Calculated properties

- Sr3BiBr3 (Pm-3m): r²SCAN with spin-orbit coupling band gap with spin-orbit coupling in r2SCAN 1.35 eV
- orthorhombic Sr2TaN3 (Cmc2_1): r²SCAN with spin-orbit coupling band gap with spin-orbit coupling in r2SCAN 1.53 eV
- TaNS (Pmmn): r²SCAN with spin-orbit coupling band gap with spin-orbit coupling in r2SCAN 1.14 eV
- CsTaSe3 (Cmc21): r²SCAN with spin-orbit coupling band gap with spin-orbit coupling in r2SCAN 0.29 eV
- AgBiP2Se6 (R3): r²SCAN with spin-orbit coupling band gap with spin-orbit coupling in r2SCAN 1.46 eV; vs experiment: AgBiP2Se6 (R-3): band gap = 1.6 eV (an indirect gap, at 20 K, by optical transmission, on a thin flake)
- rhombohedral Tl2PbGeI6 (R3): r²SCAN with spin-orbit coupling band gap with spin-orbit coupling in r2SCAN 1.18 eV
- rhombohedral CsTlTe (R3m): r²SCAN with spin-orbit coupling band gap with spin-orbit coupling in r2SCAN 1.49 eV
- tetragonal TlCuSe (P4/nmm): r²SCAN with spin-orbit coupling band gap with spin-orbit coupling in r2SCAN 0.34 eV; vs experiment: TlCuSe (P4/nmm): band gap = 0.56 eV (polycrystal, doped, Arrhenius fit of Hall carrier density)
- rhombohedral LiW2N4H3 (R3m): r²SCAN with spin-orbit coupling band gap with spin-orbit coupling in r2SCAN 0.97 eV
- Ga2GeTe (I-42d): r²SCAN with spin-orbit coupling band gap with spin-orbit coupling in r2SCAN 0.60 eV
- orthorhombic LuHSe2 (Cmc2_1): r²SCAN with spin-orbit coupling band gap with spin-orbit coupling in r2SCAN 1.83 eV
- tetragonal NaInAl2Te4 (I422): r²SCAN with spin-orbit coupling band gap with spin-orbit coupling in r2SCAN 1.91 eV